First-principles data

Within r2SCAN, ordered Hf0.5Ti0.5Ir2Zn in I-4m2 ((001) plane strained biaxially by +1.6%) is found to have an electronic DOS in a window of about ±0.4 eV centered on the Fermi energy of 0.367 states/eV per atom, a strain energy per atom of 5.437 meV atom⁻¹ and an average of the two in-plane principal stresses (tension taken as positive) of 3.991 GPa.

Within PBEsol+DMFT, La2MnO4 in I4/mmm is found to have a long-time d-shell moment in the paramagnet (maximum over sites) of 4.410 μB and a maximum equal-time d-shell moment of 4.479 μB.

MgScNO in Pbcm was studied in r2SCAN, where its cell volume per atom equals 12.3 Å³ per atom.

tetragonal BaTiO3 in P4mm was studied in GW (G0W0 from PBE), where its theoretical energy band gap equals 3.34 eV. In experiments on it, the band gap is 3.2 eV.

Within HSE06, CmPt2 in Fd-3m is found to have a theoretical energy band gap of 0.00 eV.

Within B3PW91, ordered Cd0.125Zn0.875S0.875Se0.125 in P3m1 is found to have an onset energy of strong light absorption (abs. coeff. 10/μm) of 4.218 eV, a reflectance R at λ = 589 nm of 16.79 %, a refractive index at 589 nm of 2.388, a k (589 nm) of 0.001, a refractive index at 193 nm of 3.009 and a k (193 nm) of 1.090.

PdIn2F5 in P4/mmm ((001) plane strained biaxially by +2%) was studied in MVS (remark: doubtful: the k-mesh, or the interpolation on it, may be too coarse), where its reflectance R at λ = 589 nm equals 4.547 %, its refractive index at 589 nm equals 1.541 and its k (589 nm) equals 0.033.

NaAg3C4N4S4 in P1 was studied in PET-OMAD-S (machine-learned potential), where its bulk elastic modulus equals 21 GPa.

Within r2SCAN, CaIn2Te4 in I422 (-1.5% biaxial strain in the (001) plane) is found to have a harmonic mean of the directional hole effective masses of 0.471 m0, a strain energy per atom of 2.784 meV atom⁻¹ and an average of the two in-plane principal stresses (tension taken as positive) of -0.869 GPa.

Within SCAN, HSbTe2 in C2/m (remark: doubtful: it includes the strain energy of another functional's geometry) is found to have an E_f of 0.07 eV/atom.

AlCo2 in Fd-3m was studied in HSE06, where its theoretical energy band gap equals 0.00 eV.

CoCuO4 in I41md was studied in HSE06, where its magnetic moment equals 0.33 μB/atom.

C23H25NO4 in P-1 (P = 2 GPa) was studied in PET-MAD-S 1.6+D3(BJ) (machine-learned potential), where its cell volume per atom equals 8.2 Å³ per atom. Measurements on C23H25NO4 (P-1) at ambient pressure find a volume of 9.66 Å³/atom (173 K, diffraction).

NpRh2Ge2 in I4/mmm (+4.5% [001] uniaxial strain) was studied in BEEF-vdW, where its theoretical energy band gap equals 0.00 eV.

Within B3PW91, C6H8N10O10 in P-1 (-0.8% biaxial strain in the (010) plane) is found to have a theoretical smallest valence-to-conduction band gap at the same k-point of 3.934 eV.

Sr2IrH5 in I4mm was studied in MACE-MPA-0 (machine-learned potential), where its C44 equals 22.20 GPa, its ν_VRH equals 0.277, its longitudinal sound speed in the polycrystalline material equals 3.868 km/s, its polycrystalline shear wave velocity equals 2.149 km/s and its elastic Debye temperature θD equals 295.1 K.

Within r2SCAN, Zn2SiO4 phase II (P = 5 GPa) is found to have a theoretical smallest valence-to-conduction band gap at the same k-point of 3.607 eV. In experiments on Zn2SiO4 (willemite, R-3) at ambient pressure, the band gap is 5.4 eV.

CoW in Pm-3m was studied in r2SCAN (remark: not the ground state), where its electronic DOS in a window of about ±0.2 eV centered on the Fermi energy equals 0.675 states/eV per atom, its avg. Fermi velocity vF equals 4.944 10⁵ m/s, its spin polarisation near the Fermi level equals 15.82 % and its maximum local spin moment equals 1.809 μB.

Within PBEsol, Ni2Co7 in Immm ((100) plane strained biaxially by -1%) is found to have a longest Co bond length in the first coordination shell of 2.462 angstrom and a strain perpendicular to the (100) plane of 0.681 %.

Within TM, Ni3In in Pm-3m (ferromagnetic order) is found to have a magnetic moment of 0.20 μB/atom.

WMnFeZn in F-43m (lattice fixed to that of WMnFeAl) was studied in PBEsol+DMFT, where its long-time d-shell moment in the paramagnet (maximum over sites) equals 0.761 μB, its maximum equal-time d-shell moment equals 2.024 μB and its effective mass enhancement equals 1.621.

ordered Cd2Ge0.5Si0.5O4 in P2/m was studied in MGGAC, where its average electron effective mass equals 0.22 m0.

Within PBEsol, Fe6Al2GaB6 in C2/m is found to have an electronic DOS in a window of about ±0.4 eV centered on the Fermi energy of 0.498 states/eV per atom, a spin polarisation near the Fermi level of -10.73 % and a maximum local spin moment of 1.236 μB.

Within r2SCAN, Mg2SiO4 in P-3m1 (-0.75% [1-100] uniaxial strain) is found to have an onset energy of strong light absorption (abs. coeff. 10/μm) of 6.874 eV, a reflectance R at λ = 589 nm of 5.963 %, a refractive index at 589 nm of 1.646, a k (589 nm) of 0.000, a refractive index at 193 nm of 1.890 and a k (193 nm) of 0.077. Experimentally, unstrained Mg2SiO4 (olivine) has a refractive index of 1.651 (at 589 nm, mean index).

Within MS2, Ge4SiC in P3m1 is found to have an electronic DOS in a window of about ±0.2 eV centered on the Fermi energy of 0.089 states/eV per atom.

Co3B2 in P4/mbm (at 6 GPa) was studied in PET-OMat-S (machine-learned potential), where its cell volume per atom equals 8.1 Å³ per atom.

Within SevenNet-l3i5 (machine-learned potential), Mn3Co4Si in P4/mmm (remark: doubtful: it relaxed to a cell whose proportions differ from the given one's by over 8%) is found to have a GH of 76.05 GPa, a Hill Young's modulus EH of 197.2 GPa, a C11 of 243.8 GPa, a C12 of 71.13 GPa, a C13 of 167.1 GPa and a C33 of 216.5 GPa.

Within HSE06, TaNiB in Cmcm (P = 8 GPa) is found to have an electronic DOS in a window of about ±0.2 eV centered on the Fermi energy of 0.231 states/eV per atom.

Within HSE06, VSnO2 in R-3m is found to have a theoretical energy band gap of 0.00 eV.

TiNbGa2As2 in P4mm (lattice fixed to that of TiNbSi2As2) was studied in r2SCAN, where its electronic DOS in a window of about ±0.2 eV centered on the Fermi energy equals 0.426 states/eV per atom, its GH equals 76.27 GPa, its Hill Young's modulus EH equals 197.7 GPa, its C11 equals 256.8 GPa, its C12 equals 146.3 GPa and its C13 equals 99.62 GPa.

SnPbSeTe in P4/nmm ((001) plane strained biaxially by +1.5%) was studied in rev-vdW-DF2, where its cell volume per atom equals 31.7 Å³ per atom.

InAl5P2Sb4 in Cm was studied in PET-MAD-S 1.6 (machine-learned potential), where its elastic Debye temperature θD equals 296.5 K.